HSE06 run on cubic Cu2O [Pn-3m] finished: energy of formation = -0.49 eV per atom [observed: formation enthalpy -168.6 kJ/mol (cuprite, 298 K)]
r2SCAN run on orthorhombic BeZrN2 [Pnma] finished: volume = 10.5 Å³ per atom
HSE06 run on rock-salt SrO [Fm-3m] finished: volume = 17.1 Å³ per atom [observed: volume 17.18 Å³/atom (diffraction)]
r²SCAN+rVV10 run on trigonal SrCa2F6 [P-3m1] finished: net moment = 0.00 μB per atom
HSE06 run on SrHCl [P4/nmm] finished: energy of formation = -1.69 eV per atom
r²SCAN+rVV10 run on orthorhombic Ba2ScAlTe2Se3 [Cmc2_1] finished: density = 4.99 g/cm³, energy above competing phases = 59 meV/atom, cohesive energy = 4.58 eV/atom
r²SCAN+rVV10 run on monoclinic K3Si3B11 [Cm] finished: computed band gap = 1.40 eV
r2SCAN run on rhombohedral NiCoO2 [R-3m] finished: volume = 9.2 Å³ per atom
PBE run on Na3ThCl7 [P63mc], compare: mixture finished: volume in PBE = 27.02 Å³ per atom, formation energy in PBE = -1.989 eV per atom
HSE06 run on ScZr2Br2Cl5 [P1] finished: computed least direct gap = 0.73 eV
rev-vdW-DF2 run on rhombohedral NaLuS2 [R-3m] finished: density = 5.07 g/cm³, energy above competing phases = -167 meV/atom
r2SCAN run on trigonal LiCoPdF6 [P-31c] finished: energy of formation = -2.17 eV per atom
r²SCAN+U run on CsFeRu2O8 [C2/m] finished: computed band gap = 0.72 eV
r2SCAN run on trigonal ZnMnS2 [P3m1] finished: net moment = 0.00 μB per atom
r²SCAN+U run on triclinic Fe5Pd2O12 [P-1] finished: net moment = 0.32 μB per atom
r2SCAN run on monoclinic Na3Cu2OsO6 [C2/m] finished: volume = 11.0 Å³ per atom
r²SCAN+rVV10 run on tetragonal LiTlTe [P4/nmm] finished: energy of formation = -0.73 eV per atom
HSE06 run on monoclinic BeSbO2F [P2_1] finished: computed band gap = 5.08 eV
HSE06 run on tetragonal LuBi2O4F [I-4m2] finished: computed least direct gap = 2.93 eV, density = 8.66 g/cm³, energy above competing phases = 29 meV/atom
r2SCAN run on RbIr2Si2 [I4/mmm] finished: shear modulus = 38 GPa, Young's modulus = 90 GPa
HSE06 run on KCo4O8 [P21/m] finished: net moment = 0.00 μB per atom
PBE run on cubic Gd4Mg5Ag7 [P-43m] finished: energy of formation = -0.27 eV per atom
r2SCAN run on Th5C2As4 [I4/m] finished: net moment = 0.00 μB per atom
PBE run on hexagonal Au2BeZn2 [P-6m2] finished: volume = 15.7 Å³ per atom